DFT results

LDA (VWN) run on MgRh2Si (Fm-3m) finished: density of states N(E) averaged over approximately EF ± 0.2 eV = 0.358 states/eV per atom, mean Fermi speed = 4.313 10⁵ m/s
rev-vdW-DF2 run on BaPtAl2 (R3m), (11-20)-oriented surface, thickness t = 10.9 Å finished: workfunction = 3.22 eV
r2SCAN run on HgZn6Te7 (P1), neutral Te vacancy (site 2 of 7), 28 atoms/cell finished: average outward relaxation of the first-neighbor shell around the defect = -0.106 angstrom, largest displacement of a host atom = 1.010 angstrom
PBEsol run on ordered Cs0.5K0.5NaTe (C2/m), substitutional Pb impurity at the Na site, sublattice concentration 1/8 finished: energy of substitution = 1.96 eV
PBEsol run on wurtzite cadmium selenide, substitutional W impurity at the Cd site, sublattice concentration 1/18 (remark: doubtful: the moment doesn't fit the electron count, so bands are partly filled on this k-mesh) finished: theoretical largest eigenvalue gap in the neighborhood of the Fermi level = 0.735 eV, theoretical electronic gap between occupied and empty levels = 0.000 eV [measured: undoped CdSe (hexagonal, P63mc): band gap = 1.74 eV]
r2SCAN run on K2IrCl2Br4 (C2/m) finished: unit-cell parameter a = 12.03 angstrom, lattice constant b = 7.327 angstrom, length of lattice vector c = 7.481 angstrom, ρ = 4.208 g/cm³, avg. NN distance rNN = 2.599 angstrom, β angle of the conventional unit cell = 127.7 degrees
DD-PBE0 run on tin(IV) sulfide (SnS2) (Fd-3m), substitutional Mg impurity at the Sn site, Mg doping level: 6.25% finished: theoretical largest eigenvalue gap in the neighborhood of the Fermi level = 1.366 eV, cell spin magnetic moment = 2 μB, largest atomic spin magnetic moment = 0.186 μB [measured: undoped SnS2 (phase not stated): band gap = 2.18 eV (bulk)]
LDA run on Sc4Tl3InSe8 (R-3m) (remark: doubtful: it includes the strain energy of another functional's geometry) finished: mixing enthalpy with respect to R-3m ScInSe2 and R-3m ScTlSe2 = 0.425 meV/atom
HISS run on Sr4AuN2I (R-3m), neutral Au-on-I antisite, 32-atom cell finished: theoretical largest eigenvalue gap in the neighborhood of the Fermi level = 1.521 eV, theoretical electronic gap between occupied and empty levels = 1.521 eV
PBEsol run on SrLaTeSe (R3m) finished: stiffness matrix element C13 = 41.91 GPa, stiffness matrix element C33 = 75.50 GPa, stiffness matrix element C44 = 45.46 GPa, Poisson's ratio from the Hill-averaged bulk and shear moduli = 0.269, longitudinal sound velocity vl (polycrystalline) = 3.967 km s⁻¹, aggregate shear-wave velocity VS = 2.231 km s⁻¹
PBEsol run on Ba4SiCl4 (C2/m), (001)-oriented surface, thickness t = 9.7 Å finished: valence band maximum below the vacuum level = 2.72 eV
r²SCAN+rVV10 run on ordered CoSi0.5Ge0.5 (Cm) (remark: doubtful: it includes the strain energy of another functional's geometry) finished: formation energy from the elements = -0.23 eV atom⁻¹
r2SCAN run on dicalcium cuprate (Ca2CuO3) (Immm), (100)-oriented surface, thickness t = 8.1 Å finished: density of states N(E) averaged over approximately EF ± 0.2 eV = 0.233 states/eV per atom
HISS run on ordered Ga1.5Al0.5Se0.5Te2.5 (Cm), (010)-oriented surface, thickness t = 4.1 Å finished: theoretical lowest direct bandgap = 2.631 eV
LDA run on MgCd2Zn3Se6 (Cm), neutral O interstitial, supercell size: 36 atoms, reference: pure elements (remark: doubtful: it includes the strain energy of another functional's geometry) finished: formation enthalpy = -0.67 eV
PBEsol run on NaGeP (P63mc) finished: Debye temperature ΘD from the average sound velocity = 347.7 K
WC run on HfNiAl (P-62m), substitutional Ag impurity at the Ni site (6-fold site), sublattice concentration 1/9 finished: density of states N(E) averaged over approximately EF ± 0.4 eV = 0.468 states/eV per atom
PET-OMat-S (machine-learned potential) run on SrAuBi (P6_3mc) finished: volume per atom = 30.2 A^3/atom [measured: SrAuBi (P63/mmc): volume = 28.80 Å³/atom (diffraction)]
HSE06 run on ZrCu6Ga6 (C2/m), neutral Ga vacancy (site 3 of 3), supercell size: 26 atoms, reference: pure elements (remark: doubtful: it includes the strain energy of another functional's geometry) finished: formation enthalpy = 1.74 eV
LDA run on Hf6PtGe2 (P31m), substitutional Ag impurity at the Pt site, sublattice concentration 1/6 (remark: doubtful: it includes the strain energy of another functional's geometry) finished: energy of substitution = 2.62 eV
v2-sregTM run on PdNiCu2 (R-3m), (11-20)-oriented surface, thickness t = 7.8 Å finished: workfunction = 4.64 eV
PBEsol run on Pt11In5 (P2/m), neutral Pt-on-In antisite (next to 12 Pt), 32-atom cell, Pt-rich finished: formation enthalpy = 0.77 eV
HSE12s run on FeCoPt (I4mm), (100)-oriented surface, thickness t = 6.7 Å finished: net spin moment = 2.02 μ_B/atom
HSE06 run on Zr3TaWC5 (R3m), Hf substituting for Zr (site 3 of 3), 1 in 12 finished: density of states N(E) averaged over approximately EF ± 0.4 eV = 0.166 states/eV per atom